DFT results

With PBE, we obtain for monoclinic neodymium(III) phosphate a V/N of 12.6 Å^3/atom. As measured, NdPO4 (P21/c) has a volume of 12.14 Å³/atom (diffraction). Calculations on Bi7O5F11 (No. 5) with r2SCANh yield an a-axis length of 13.537 Å, a cell parameter along the b axis of 5.528 Å, a unit-cell parameter c of 9.154 Å and a β of 95.79 deg. Experiment gives Bi7O5F11 (C2) a = 13.524, b = 5.529, c = 9.189 Å (293 K, powder X-ray diffraction, on the paper's own axes). With optB88-vdW, we obtain for PdIn (No. 221) an a-axis length of 3.303 Å. Experiment gives it a = 3.246 Å (CsCl type). Calculations on rhombohedral praseodymium orthoaluminate with HSEsol yield a formation energy per atom of -3.50 eV per atom. With HSEsol, we obtain for tetragonal terbium(III) phosphate a total (electronic + ionic) dielectric constant of 8.2. When TbPO4 (I41/amd) is measured, the static permittivity is 8.5 (ceramic, microwave frequency). Calculations on CsSbS2 (No. 14) with rev-vdW-DF2 yield a V/N of 32.2 Å^3/atom. Experimentally, CsSbS2 (P21/c) has a volume of 32.64 Å³/atom (diffraction). Calculations on 3C-carborundum with revPBE yield a νTO(Γ) of 769 1/cm. In experiments on SiC (F-43m), the zone-centre TO phonon is 796 cm⁻¹ (cubic). Calculations on Th3P4-type Nd3Te4 with MS2 yield an a-axis length of 9.417 Å. In experiments on it, a = 9.43 Å (Th3P4 type). With revPBE+D3, we obtain for ceria (ceric oxide) a νTO(Γ) of 266 1/cm. In the lab, CeO2 (Fm-3m) shows a zone-centre TO phonon of 283 cm⁻¹ (fluorite, ceramic, F1u mode, IR reflectivity fit). Calculations on Cs2ZnSn3Se8 (No. 19) with AM05 (remark: it relaxed far from the starting structure) yield a formation energy per atom of -0.67 eV per atom. Calculations on AgInTe2 (I-42d) with AM05 yield a V/N of 33.4 Å^3/atom. In experiments on it, the volume is 33.02 Å³/atom (diffraction). With G0W0 and the Bethe-Salpeter equation, for the lowest exciton, which may be dark or indirect, we obtain for columbite calcium metaniobate (geometry optimized with r2SCAN) a calculated Eg (optical) of 4.62 eV.